Tm3Cu4Sn4 (C2/m): calculated and measured properties

Volume: calculated: r²SCAN 19.92 Å³/atom | lab: 19.97 Å³/atom (diffraction)